First-principles data

## BaTe2F10 (C2/c)
r2SCAN+rVV10 shifted to the HSE06 gap results
onset of direct absorption at 1 per μm: 6.69 eV
calculated onset above band gap: 0.14 eV
onset of direct absorption at 10 per μm: 6.77 eV
direct absorption at 589 nm: 0.00 per μm
efficiency of an ideal solar cell 0.5 μm thick by direct absorption: 0.0 %

## Tl2AgMgBr5 (Cmc21)
r2SCAN+rVV10 results
band centre from the valence band top (filled shells, Br 4p): -2.33 eV

## GdAt2Cl (C2/m)
r2SCAN+rVV10 results
mean spins with what they induce (Gd): 7 μB

## V3P (I-4)
r²SCAN results
mean interband ε2 from 800 to 2500 nm: 56

## UTe2Br2 (C2/m)
r2SCAN+rVV10 results
hole density of states mass: 3.4 m_e
effective density of valence states at 300 K: 1.6e+20 per cm³
distance to the next valence band of its spin: 0.13 eV

## HoNiSb2 (P4/nmm)
r²SCAN results
electrons per atom (filled shells, Sb 5p): 3.5
band centre from the Fermi level (filled shells, Sb 5p): -3.43 eV

## CaSi3 (I4/mmm)
r²SCAN results
remark: metallic, and in good metals electrons carry most of the heat
electronic thermal conductivity by Wiedemann Franz at 300 K: 26 W/(m K)
bulk over shear modulus: 1.25
longitudinal sound speed: 6.72 km/s
transverse sound speed: 4.19 km/s
mean sound speed: 4.61 km/s
Debye temperature: 519 K
minimum lattice thermal conductivity: 1.2 W/(m K)

## KFe3(HAsO4)2(AsO4)2 (C2/c)
r2SCAN+U results
energy above hull: 0.0 meV/atom
density: 3.72 g/cm³

## Ag2ScCl5 (Cmcm)
r2SCAN+rVV10 shifted to the HSE06 gap results
refractive index at long wavelengths: 1.85
electronic permittivity: 3.41
refractive index at 589 nm: 1.89
birefringence at long wavelengths: 0.025
birefringence at 589 nm: 0.031
Abbe number: 26

## Pd2Pt4Cu (C2/m)
r²SCAN results
electrons per atom (filled shells, Pd 4d): 9.3
band centre from the Fermi level (filled shells, Pd 4d): -2.86 eV
electrons per atom (filled shells, Pt 5d): 9.0
band centre from the Fermi level (filled shells, Pt 5d): -3.24 eV
electrons per atom (filled shells, Cu 3d): 9.7
band centre from the Fermi level (filled shells, Cu 3d): -2.13 eV

## NiCu4Zn5 (P4/mmm)
r²SCAN results
mean Bader basin volume (Ni): 12.2 Å³
mean Bader basin volume (Cu): 12.6 Å³
mean Bader basin volume (Zn): 12.0 Å³

## KScCl4 (Pbcn)
HSE results
calculated least direct gap: 5.56 eV
calculated band gap with spin-orbit coupling: 5.54 eV

## Fe4CoPtSi2 (P-4m2)
r²SCAN results
site moments (Co): 1.40 μB
site moments (Pt): 0.22 μB
site moments (Si): -0.05 μB

## Sc3ZrAs4 (Cmmm)
r²SCAN results
colour CIELAB (L*): 70
colour CIELAB (a*): -2
colour CIELAB (b*): -1
colour CIELAB (C*): 3

## KLiRuCl6 (P-31c)
r2SCAN+rVV10 results
net moment: 0.22 μB/atom

## C11H12FIN4O3 (P1)
r2SCAN+rVV10 results
mean electron mass: 2.10 m_e

## CuHBS3O12 (P-1)
r2SCAN+U results
energy of formation: -1.51 eV/atom

## SrAu2Sn (P63/mmc)
HSE results
calculated band gap: 0.00 eV

## NbON (C2/m)
r²SCAN results
volume: 13.5 Å³/atom
experimental value: NbON (P21/c): volume = 10.65 Å³/atom (diffraction)

## NaAc2WO6 (R-3)
r2SCAN+U results
volume: 14.1 Å³/atom

## Ta3Mo2Ir (P4/mmm)
r²SCAN results
permittivity at 633 nm (ε1): -4.2
permittivity at 633 nm (ε2): 36

## Sr2GaSbP (P21/m)
r2SCAN+rVV10 results
mean Bader basin volume (Sr): 21.1 Å³
mean Bader basin volume (Ga): 24.1 Å³
mean Bader basin volume (Sb): 48.1 Å³
mean Bader basin volume (P): 35.2 Å³

## TiSb2 (I4/mcm)
r²SCAN results
colour CIELAB (L*): 79
colour CIELAB (a*): 3
colour CIELAB (b*): 0.00
colour CIELAB (C*): 3

## LaMn2PN (Cmcm)
r²SCAN results
shear modulus: 80.7 GPa
Young's modulus: 194 GPa
Poisson ratio: 0.20
density: 6.27 g/cm³
hydrostatic bulk modulus: 108 GPa
universal anisotropy index: 0.14